Calculated properties

With GGA-PBEsol, we obtain for ordered Hg$_{0.5}$Zn$_{0.5}$S (space group P3m1) (remark: without LO-TO splitting) a maximum zone-center phonon frequency (no LO-TO splitting) of 326 1/cm.
With PET-OMat-S (machine-learned potential), we obtain for D019 Ti3Ga (space group P63/mmc) (-0.75% biaxial strain in the (0001) plane) (remark: without LO-TO splitting) a maximum zone-center phonon frequency (no LO-TO splitting) of 278 1/cm.
With RPBE, we obtain for ScYN$_{2}$ (space group P4/mmm) (remark: without LO-TO splitting) a maximum zone-center phonon frequency (no LO-TO splitting) of 504 1/cm.
With SevenNet-0 (machine-learned potential), we obtain for lanthanum lutetium oxide (space group P3m1) (remark: without LO-TO splitting) a maximum zone-center phonon frequency (no LO-TO splitting) of 515 1/cm.
Calculations on purple plague (gold dialuminide) (+1% uniaxial deformation along [111], cell otherwise fixed) with EAM (force field) (remark: without LO-TO splitting) yield a maximum zone-center phonon frequency (no LO-TO splitting) of 191 1/cm.
Calculations on GaAlAs2 (space group P-3m1) with GFN1-xTB (tight binding) (remark: doubtful: it relaxed to a cell whose proportions differ from the given one's by over 8%; without LO-TO splitting) yield a maximum zone-center phonon frequency (no LO-TO splitting) of 233 1/cm.
With SevenNet-l3i5 (machine-learned potential), we obtain for Ag2PdPbO4 (space group I-4m2) (remark: without LO-TO splitting) a maximum zone-center phonon frequency (no LO-TO splitting) of 366 1/cm.
With GGA-PBE, we obtain for w-aluminium nitride (at the lattice parameters of GaN) (remark: without LO-TO splitting) a maximum zone-center phonon frequency (no LO-TO splitting) of 632 1/cm. In the lab, AlN (F-43m) shows a highest zone-centre phonon of 646 cm⁻¹ (film, infrared spectroscopic ellipsometry).
With rev-vdW-DF2, we obtain for 1T-TiTe2 (space group P-3m1) (remark: without LO-TO splitting) a maximum zone-center phonon frequency (no LO-TO splitting) of 267 1/cm.
With GGA-PBE, we obtain for LuInN2 (space group P4/mmm) (remark: without LO-TO splitting) a maximum zone-center phonon frequency (no LO-TO splitting) of 463 1/cm.
Calculations on WAl (space group P$\bar{6}$m2) (at the lattice parameters of TiAl) with GGA-PBE (remark: without LO-TO splitting) yield a maximum zone-center phonon frequency (no LO-TO splitting) of 305 1/cm.
Calculations on Pb3S2Se (space group P-3m1) (-0.75% uniaxial strain along [0001]) with SevenNet-0 (machine-learned potential) (remark: without LO-TO splitting) yield a maximum zone-center phonon frequency (no LO-TO splitting) of 221 1/cm.
Calculations on MgPbHfTiO$_{6}$ (space group F$\bar{4}$3m) with MACE-MPA-0+D3(BJ) (machine-learned potential) (remark: without LO-TO splitting) yield a maximum zone-center phonon frequency (no LO-TO splitting) of 874 1/cm.
Calculations on ordered In$_{0.5}$Ga$_{0.5}$S (space group P$\bar{6}$m2) with PBE+D3 (remark: without LO-TO splitting) yield a maximum zone-center phonon frequency (no LO-TO splitting) of 343 1/cm.
With SevenNet-l3i5 (machine-learned potential), we obtain for ZrSi$_{7}$C$_{8}$ (space group R3m) (remark: without LO-TO splitting) a maximum zone-center phonon frequency (no LO-TO splitting) of 870 1/cm.
With Vashishta (force field), we obtain for zinc blende indium monophosphide (ε$_{biax}$ = +2% in the (001) plane, all other strains zero) (remark: without LO-TO splitting) a maximum zone-center phonon frequency (no LO-TO splitting) of 290 1/cm. Experiment gives unstrained InP (zinc blende (B3), F-43m) a highest zone-centre phonon of 306.9 cm⁻¹ (confocal micro-Raman).
Calculations on Ag$_{5}$In$_{4}$Sn (space group Cm) with PET-OMat-S (machine-learned potential) (remark: doubtful: it relaxed to a cell whose proportions differ from the given one's by over 8%; without LO-TO splitting) yield a maximum zone-center phonon frequency (no LO-TO splitting) of 145 1/cm.
Calculations on SrAlGeH (space group P3m1) with GGA-PBEsol (remark: without LO-TO splitting) yield a maximum zone-center phonon frequency (no LO-TO splitting) of 1209 1/cm. Experiment gives SrAlGeH (P3m1) a highest zone-centre phonon of 1220 cm⁻¹ (powder, FT-IR absorption in a KBr pellet).
With MACE-MPA-0 (machine-learned potential), we obtain for Cs2LiGaCl6 (space group R-3m) (remark: without LO-TO splitting) a maximum zone-center phonon frequency (no LO-TO splitting) of 296 1/cm.
Calculations on SnZnSeTe (space group R3m) with PET-OMAD-S (machine-learned potential) (remark: without LO-TO splitting) yield a maximum zone-center phonon frequency (no LO-TO splitting) of 202 1/cm.
Calculations on carbon (space group Fd$\bar{3}$m) with PET-MAD-S 1.6 (machine-learned potential) (remark: without LO-TO splitting) yield a maximum zone-center phonon frequency (no LO-TO splitting) of 1264 1/cm. Experimentally, it has a highest zone-centre phonon of 1332 cm⁻¹ (diamond, single crystal, Raman).
Calculations on wurtzite GaAs (space group P63mc) with LAK (remark: without LO-TO splitting) yield a maximum zone-center phonon frequency (no LO-TO splitting) of 282 1/cm. When GaAs (P63mc) is measured, the highest zone-centre phonon is 267 cm⁻¹ (nanostructure, Raman scattering at room temperature).
With SevenNet-0 (machine-learned potential), we obtain for InAl3O6 (space group Cm) (remark: without LO-TO splitting) a maximum zone-center phonon frequency (no LO-TO splitting) of 775 1/cm.
Calculations on Co$_{3}$Au$_{5}$ (space group P4mm) with PET-OMat-S (machine-learned potential) (remark: without LO-TO splitting) yield a maximum zone-center phonon frequency (no LO-TO splitting) of 233 1/cm.
With GGA-PBEsol, we obtain for KLaTi$_{2}$O$_{6}$ (space group P4/mmm) (+2.4% [100]/[001] shear strain) (remark: without LO-TO splitting) a maximum zone-center phonon frequency (no LO-TO splitting) of 736 1/cm.
Calculations on a nanosheet of ordered W$_{0.5}$Mo$_{0.5}$Se$_{2}$ with GGA-PBE (remark: without LO-TO splitting) yield a maximum zone-center phonon frequency (no LO-TO splitting) of 333 1/cm.
Calculations on Mg2Be2TeSe3 (space group R3m) with PET-OMat-S (machine-learned potential) (remark: without LO-TO splitting) yield a maximum zone-center phonon frequency (no LO-TO splitting) of 524 1/cm.
With LDA, we obtain for hafnium(IV) silicate (space group I$\bar{4}$m2) (biaxial ε$_{∥}$ = -0.75%, (001) plane) (remark: without LO-TO splitting) a maximum zone-center phonon frequency (no LO-TO splitting) of 837 1/cm. Experimentally, unstrained HfSiO4 (I41/amd) has a highest zone-centre phonon of 1018 cm⁻¹ (Raman spectroscopy).
With GGA-PBEsol, we obtain for InBN$_{2}$ (space group P$\bar{4}$m2) (remark: without LO-TO splitting) a maximum zone-center phonon frequency (no LO-TO splitting) of 881 1/cm.
Calculations on hexagonal cadmium(II) telluride (at 1.5 GPa) with WC (remark: without LO-TO splitting) yield a maximum zone-center phonon frequency (no LO-TO splitting) of 159 1/cm. When CdTe (F-43m) at ambient pressure is measured, the highest zone-centre phonon is 141 cm⁻¹ (Raman scattering).
Calculations on NaIO$_{2}$F$_{2}$ (space group Cmcm) with GGA-PBEsol (remark: without LO-TO splitting) yield a maximum zone-center phonon frequency (no LO-TO splitting) of 828 1/cm.
Calculations on Si3C (space group R3m) (-1% uniaxial strain along [0001]) with Tersoff (force field) (remark: without LO-TO splitting) yield a maximum zone-center phonon frequency (no LO-TO splitting) of 887 1/cm.